Simulation summary

crystal & space group & case & lab value & theory & remark & result \\
\hline
Li2CuO2 & Immm & - & - & r2SCAN meta-GGA & - & theoretical energy gap 1.31 eV \\
RbTiWO5F(001) & Ima2 & - & - & r2SCAN meta-GGA & may be polar & surface energy 0.83 J m-2 \\
Ag2HgGeSeS3 & Cm & nickel-on-silver substitution & - & the study of a defect (r²SCAN, against HSE06's band edges) & - & mid-gap defect formation energy in the most favourable chemical-potential limit 0.36 eV \\
Sc3SnN & Pm-3m & - & - & r2SCAN meta-GGA & - & shear modulus G 83 GPa; modulus of elasticity 201 GPa \\
BaPdGe3(114) & I4mm & - & - & r2SCAN meta-GGA & - & surface energy 0.83 J m-2 \\
Sc4C5 & Pbam & - & - & r2SCAN meta-GGA & - & volume per atom 12.8 Å3/atom \\
cubic Laves phase HfMo2(311) & - & - & - & the study of adsorption in HSE06+D4 (starting from r²SCAN's structures) & - & H adsorption energy (HSE06+D4) -1.23 eV \\
CsTeSe3 & P2_1/c & - & - & HSE06 hybrid DFT & - & theoretical minimum direct energy gap 1.62 eV \\
Cu2CdSnSe2S2 & C2 & (100) surface & - & r²SCAN+rVV10 & - & semilocal EA 4.82 eV; semi-local DFT ionization potential (IP) 4.94 eV \\
Pd48AlP15 & Cm & - & - & r2SCAN meta-GGA & - & formation enthalpy -0.52 eV per atom \\
Co3Al3Si4 & Im-3m & - & - & r2SCAN meta-GGA & - & formation enthalpy -0.35 eV per atom \\
Tl2MnCl4 & I4/mmm & (210) surface & - & r²SCAN+rVV10 & - & surface energy 0.31 J m-2 \\
Fe3GaAl(01-12) & R-3m & - & - & r2SCAN meta-GGA & perhaps lowered by a distortion & surface energy 1.68 J m-2 \\
Y5Ge3C & P63/mcm & - & - & r²SCAN+rVV10 & - & formation enthalpy -0.89 eV per atom \\
HfGeTe & P4/nmm & - & volume = 21.22 Å³/atom (diffraction) & DFT (PBEsol) & - & volume per atom 20.7 Å3/atom \\
Ti2GeSi3 & Pmmn & interstitial Si & - & r2SCAN meta-GGA & - & Si binding energy (one added atom) -4.29 eV; ΔV_rel(Si_i) 20.3 Å³; ΔM_tot of the cell on adding one Si atom 0.00 μ_B \\
Co3Ge2Si(001) & P1 & - & - & RPBE & - & DFT-RPBE adsorption energy E_ads of H 0.01 eV; DFT-RPBE adsorption energy E_ads of O 0.38 eV; RPBE adsorption energy difference E_ads(H) − E_ads(O) -0.36 eV \\
Mn2CoB2(111) & Cmmm & - & - & r2SCAN meta-GGA & - & surface energy 2.53 J m-2 \\
SbB3O6 & C2 & - & - & r²SCAN+rVV10 & - & formation enthalpy -2.32 eV per atom \\
CdZn4Se5 & R3m & - & - & HSE06 with spin-orbit coupling where it matters, averaged at 300 K, over all directions & - & average hole effective mass (HSE06) 0.64 mₑ \\
Sc4In3Al & Im-3m & - & - & r2SCAN meta-GGA & - & shear modulus G 26 GPa; modulus of elasticity 70 GPa \\
TiTe7S8O32 & P1 & - & - & HSE06 hybrid DFT & - & theoretical Eg (with SOC) 3.96 eV; ρ 3.76 g/cm^3; formation energy with respect to competing phases 111 meV atom⁻¹ \\
Sr3Al3N5 & P-1 & - & - & an estimate of Ce³⁺'s light (PBEsol ΔSCF and a learned potential's force constants) & - & estimated ΔE_Stokes(Ce³⁺) 0.29 eV; estimated bandwidth of each component of the Ce³⁺ emission doublet at 300 K 221 meV \\
Li2TmPd2 & I4/mmm & - & - & r2SCAN meta-GGA & - & shear modulus G 25 GPa; modulus of elasticity 65 GPa \\
Ag2Al2TeSe3 & C2 & (11-1) surface & - & r²SCAN+rVV10 & - & surface energy 0.49 J m-2 \\
LiPd6Pt(100) & Fm-3m & - & - & r2SCAN meta-GGA & - & surface energy 1.75 J m-2 \\
ZrSnO4 & Cmmm & - & - & HSE06 hybrid DFT & - & theoretical minimum direct energy gap 3.93 eV \\
gamma-Ni31Si12 & - & - & - & r2SCAN meta-GGA & - & magnetic moment per atom 0.00 μ_B/atom \\
Nb3Te4 & P63/m & - & - & r2SCAN meta-GGA & - & ρ 7.07 g/cm^3; formation energy with respect to competing phases -43 meV atom⁻¹; atomization energy per atom 4.60 eV per atom; Fermi-level density of states 0.47 per eV per atom \\
Cu3Ag4(110) & I4/mmm & - & - & the study of adsorption in HSE06+D4 (starting from r²SCAN's structures) & - & O adsorption energy (HSE06+D4) 1.12 eV \\
Ba3Zr2O7 & I4/mmm & - & - & G0W0 with spin-orbit coupling & - & theoretical energy gap 5.19 eV \\
Mg2PN3 & Cmc21 & - & - & r²SCAN+rVV10 & - & bulk modulus K 164 GPa \\